Compound  Space group  Case  Theory  Remark  Result  lab value
Sr₂Be₃Al₂B₂O₁₁  I4̄m2  no spin  r2SCAN meta-GGA  -  theoretical density 4.07 g/cm^3; atomisation energy per atom 6.20 eV per atom  -
germanium(IV) nitride  Cmcm  -  HSE06 hybrid DFT  -  computed Eg (direct) 1.28 eV; computed SOC-corrected band gap 0.65 eV  -
SmCrS₃  Pnma  -  HSE06 hybrid DFT  4f levels left out  computed Eg (direct) 1.06 eV  -
Fe₂SBr₂  P2₁/m  -  r2SCAN+rVV10  -  magnetic moment per atom 0.00 Bohr magnetons per atom  -
Co₃MoN₄  P4̄3m  species: N2, start: crystal  r2SCAN meta-GGA  -  mass of N₂ liberated in step 1 per unit mass of starting material 8.5 %  -
BaTi5Al3  P21/m  -  r2SCAN meta-GGA  -  theoretical density 3.95 g/cm^3; E_compound − E_competing phases 110 meV per atom; atomisation energy per atom 4.24 eV per atom; electronic DOS g(EF) 0.63 per eV per atom  -
BiInO₄  P2₁/c  -  r2SCAN meta-GGA  -  G-modulus 67 GPa; Young's modulus (Y) 175 GPa  -
HfVO₃  Pnma  -  r2SCAN+U  the magnetic order is undecided  magnetic moment per atom 0.60 Bohr magnetons per atom  -
C14 HfFe2  P63/mmc  (21-30) surface  r2SCAN meta-GGA  -  γ_surf 2.68 J/m²  -
NaCdBi  P4/nmm  -  r2SCAN+rVV10  -  G-modulus 12 GPa; Young's modulus (Y) 32 GPa  -
Ti₂TcO₆  P2₁/c  -  r2SCAN+U  -  theoretical density 5.07 g/cm^3; E_compound − E_competing phases 7 meV per atom  -
Bi2SiTe5  P2/m  -  r2SCAN+rVV10  -  theoretical density 6.45 g/cm^3; E_compound − E_competing phases 67 meV per atom; atomisation energy per atom 2.96 eV per atom  -
YThCo₂Sn₂  P4/nmm  -  r2SCAN meta-GGA  -  formation energy from the elements -0.48 eV per atom  -
LaPdBi  P6₃mc  -  r2SCAN meta-GGA  -  computed band-gap energy 0.00 eV  LaPdBi (F-43m): band gap 0.05 eV (polycrystal, Arrhenius slope of high-temperature resistivity)
Hg₅GaP₂O  I2₁2₁2₁  -  r2SCAN+rVV10  -  theoretical density 8.11 g/cm^3; E_compound − E_competing phases 324 meV per atom; atomisation energy per atom 2.01 eV per atom; electronic DOS g(EF) 0.13 per eV per atom  -
Ni2O3  Fdd2  -  HSE06 hybrid DFT  -  formation energy from the elements -0.91 eV per atom  Ni2O3 (phase not stated): formation enthalpy -489.5 kJ/mol